[DFT-PBEsol] CoAu2Ga2 intermetallic (P3m1): volume = 16.2 Å³/atom
[DFT-PBEsol] SnGe3Pb6 (I-4m2): volume = 34.7 Å³/atom
[rev-vdW-DF2] In2AlGa3Se6 (indium aluminum gallium selenide) (P-1), ordered P-1 structure with 20% unlike-atom pairs: density = 4.910 g/cm³, mean distance to the nearest neighbour = 2.511 Å, lattice constant a = 7.739 Å, lattice constant b = 8.590 Å, lattice constant c = 10.78 Å
[DFT-HSE06] Fe4Pt3Ni intermetallic (Pmmm): formation energy = -0.49 eV/atom
[PET-OMat-S+D3(BJ) (machine-learned potential)] Li2Ta2SeTe3 (P3m1), 4 GPa: volume = 19.3 Å³/atom
[SCAN] Cs2GeCl2At2 (I4/mmm), on the lattice of Cs2SnCl2At2: electron effective mass = 0.34 m_e
[DFT-r2SCAN] TaMoS2Se2, atomically thin sheet, uniaxially strained by +2% along a shortest lattice vector: lattice constant a = 3.409 Å, lattice constant b = 5.767 Å, mean distance to the nearest neighbour = 2.473 Å, height between the outermost atoms = 3.191 Å, shortest distance from Mo to its first shell of neighbours = 2.424 Å, longest distance from Mo to its first shell of neighbours = 2.558 Å
[DFT-r2SCAN] B20 CrSi: volume = 11.8 Å³/atom [experimental value: volume = 12.33 Å³/atom (diffraction)]
[DD-r2SCANH] BaSr2MgSb2O (I4mm): calculated smallest direct gap = 1.664 eV
[DFT-HSE06] Ru4O5 (ruthenium oxide) (Cmcm): formation energy = -0.35 eV/atom
[MACE-MPA-0 (machine-learned potential)] NpSi2 (neptunium silicide) (C2/c), ε_biax = +1.5% in the (001) plane: volume = 18.6 Å³/atom
[DFT (LDA)] GeSnS2Te2 (P-3m1): volume = 23.9 Å³/atom
[DFT-PBEsol] L12 NbAl3: density of states within about 0.2 eV of the Fermi level = 0.551 states/eV per atom, mean Fermi velocity = 5.304 10⁵ m/s
[DFT-r2SCAN] Sc9Al3N2 (scandium aluminum nitride) (P-3m1), 12 GPa: lattice constant a = 6.041 Å, lattice constant c = 7.409 Å, density = 3.641 g/cm³, mean distance to the nearest neighbour = 2.319 Å, shortest distance from Al to its first shell of neighbours = 3.015 Å, longest distance from Al to its first shell of neighbours = 3.032 Å
[OFR2] LiMoPO (Pmma), ε_biax = +1.2% in the (100) plane: calculated band gap = 0.00 eV
[DFT-r2SCAN] Ni3Te4 (nickel telluride) (R-3m), 5 GPa: calculated band gap = 0.00 eV
[DFT-HSE06] Cu2CdSiTe3S (Pc): calculated smallest direct gap = 1.362 eV
[PBEsol+DMFT] Hf2Co6B (Fm-3m), +0.75% biaxial strain in the (001) plane: largest lasting moment of a d shell in the paramagnet = 0.261 μB, largest instantaneous moment of a d shell = 1.421 μB, mass enhancement of the quasiparticles = 1.541
[DFT-HSE06] BaSiOSe2 (P2_12_12_1): elastic Debye temperature = 210.4 K
[PET-OMat-S (machine-learned potential)] CoSi2 (cobalt silicide) (P6/mmm): volume = 12.8 Å³/atom [experimental value: CoSi2 (Fm-3m): volume = 12.87 Å³/atom (diffraction)]
[DFT-r2SCAN] CdBiAsO5 (P-1): formation energy = -1.46 eV/atom
[r2SCAN+D3(BJ)] C10H4Cl5NO2S (P-1), -3% uniaxial strain along [001] (remark: without LO-TO splitting): highest zone-center phonon = 3206 cm-1
[PBEsol+SOC] rutile VO2 (P42/mnm), spins parallel: largest spin moment on one atom = 1.011 μB, largest orbital moment on one atom, in size = 0.022 μB
[SevenNet-l3i5 (machine-learned potential)] SrPdCl6 (strontium palladium chloride) (R-3) (remark: without LO-TO splitting): highest zone-center phonon = 281 cm-1
[DFT (LDA)] PbMn2N3 (Cmcm): density of states within about 0.4 eV of the Fermi level = 0.597 states/eV per atom
[DFT-PBEsol] K2MgCoH6 (potassium magnesium cobalt hydride) (P-3m1): volume = 13.7 Å³/atom
[rev-vdW-DF2] Ir2CoPtSi2 (iridium cobalt platinum silicide) (P3m1): density of states within about 0.4 eV of the Fermi level = 0.640 states/eV per atom, spin polarisation near the Fermi level = -32.07 %, largest spin moment on one atom = 1.188 μB
[DFT-PBEsol] Mn2Pd4InAs (manganese palladium indium arsenide) (R-3m): density of states within about 0.2 eV of the Fermi level = 0.460 states/eV per atom, spin polarisation near the Fermi level = -23.24 %, shear modulus (Hill average) = 28.54 GPa, Young's modulus (Hill average) = 80.55 GPa, elastic constant C11 = 216.2 GPa, elastic constant C12 = 134.1 GPa
[rev-vdW-DF2] MnN2Se2 (P-3m1): lattice constant a = 3.421 Å, lattice constant c = 10.14 Å, density = 3.892 g/cm³, mean distance to the nearest neighbour = 1.917 Å
[PBEsol+D3(BJ)] Ga4SbAs3 (Pm) (remark: doubtful: it includes the strain energy of another functional's geometry): energy relative to the P63mc order = 4.649 meV/atom
[EAM (force field)] Ti5Mo4Cu intermetallic (P4/mmm) (remark: without LO-TO splitting): highest zone-center phonon = 253 cm-1
[BLYP] Hf2CoCu3Al2 intermetallic (P3m1) (remark: doubtful: it includes the strain energy of another functional's geometry): formation energy = -0.36 eV/atom